DFT results

| Compound | Symmetry | Case | Method | Remark | V/N [Å³/atom] | measured |
|---|---|---|---|---|---|---|
| tetragonal Cd4Ag5 | I4/mmm, No. 139 | - | DFT-PBEsol | - | 18.0 | - |
| tetragonal CuMgSTe | P4/mmm, No. 123 | - | DFT (r2SCAN) | - | 19.9 | - |
| monoclinic nitrogen | P21, No. 4 | pressurized to 4 GPa | r²SCAN+D3(BJ) | - | 14.2 | - |
| trigonal Zn3Hg2MgTe6 | P3m1, No. 156 | - | hybrid DFT (HSE06) | - | 31.9 | - |
| tetragonal ScCa2BaO4F | I4/mcm, No. 140 | - | DFT-PBEsol | - | 14.2 | - |
| C2H18CdN2O12S2 | P-1 | +0.8% biaxial strain in the (001) plane | PET-OMat-S+D3(BJ) (machine-learned potential) | - | 9.1 | unstrained C2H18CdN2O12S2 (P-1): volume = 9.09 Å³/atom (293 K, diffraction) |
| tetragonal Mo2Cr4NbTa | P-4m2, No. 115 | - | DFT-PBEsol | - | 13.8 | - |
| monoclinic SnCdAsSb | Cc, No. 9 | -2% strain applied along the [001] axis | optPBE-vdW | - | 32.8 | - |
| MgZrRuRh | P-42m | - | HSEsol+SOC | - | 15.6 | - |
| body-centered cubic silver phosphate | - | (001)-plane biaxial strain: +2.25% | hybrid DFT (HSE06) | - | 14.2 | unstrained Ag3PO4 (P-43n): volume = 13.68 Å³/atom (diffraction) |
| orthorhombic Mo2SSe3 | Pmm2, No. 25 | - | GFN1-xTB (tight binding) | doubtful: it relaxed to a cell whose proportions differ from the given one's by over 8% | 19.6 | - |
| hexagonal Al3Zr2Hf2 | P6/mmm, No. 191 | (0001)-plane biaxial strain: +2% | DFT (r2SCAN) | - | 20.0 | - |
| rhombohedral Sn2CoMn3V2 | R3m, No. 160 | - | HSE12s | - | 12.9 | - |
| Ti2Pt2Se5Te3 | Pm | - | rev-vdW-DF2 | - | 23.3 | - |
| rhombohedral Bi2ScSe4 | R-3m, No. 166 | - | r²SCAN+rVV10 | - | 26.4 | - |
| trigonal Ni4ZrHf | P-3m1, No. 164 | - | HISS | - | 13.5 | - |
| monoclinic W4Se5O3 | Cm, No. 8 | - | rev-vdW-DF2 | - | 17.5 | - |
| Pd6CoAl2 | Fmmm | - | HSE12 | not the ground state; doubtful | 14.4 | - |
| monoclinic CuAuK2Te2 | C2/m, No. 12 | - | DFT-PBEsol | - | 34.8 | - |
| orthorhombic Ni2PtCo3Fe2 | Pmm2, No. 25 | - | HSE12s | doubtful: the cell isn't fully relaxed | 13.4 | - |
| tetragonal SiGe7 | P-4m2, No. 115 | - | Tersoff (force field) | - | 22.3 | - |
| orthorhombic Sn2Au2CuAg | Immm, No. 71 | - | AM05 | - | 18.9 | - |
| tetragonal Y5SiSe4 | I4/m, No. 87 | - | MACE-MPA-0 (machine-learned potential) | - | 24.3 | - |
| orthorhombic AlZr4CN4 | Imm2, No. 44 | - | MACE-MPA-0 (machine-learned potential) | - | 11.9 | - |
| Sr2VO3 | C2/m | - | DFT-PBEsol | - | 13.6 | - |
| triclinic Zn4CdMgS2Se4 | P1, No. 1 | - | DFT (r2SCAN) | - | 23.1 | - |
| orthorhombic ZnMgSe2 | Pmc21, No. 26 | - | DFT (r2SCAN) | - | 24.5 | - |
| rhombohedral ScAgSeS | R3m, No. 160 | - | hybrid DFT (HSE06) | - | 20.8 | - |
| cubic Mn6LuSe8 | Fm-3m, No. 225 | +2% strain applied along the [111] axis | DFT (r2SCAN) | not the ground state | 30.9 | - |
| tetragonal AlZn2Cu5 | I4/mmm, No. 139 | - | MACE-MPA-0 (machine-learned potential) | - | 12.7 | - |
| tetragonal InMg5Ag4 | P4/mmm, No. 123 | - | SCAN+rVV10 | - | 18.3 | - |
| tetragonal Cu2Ir4TiZr | P4/mmm, No. 123 | pressurized to 4 GPa | DFT-PBEsol | - | 13.9 | - |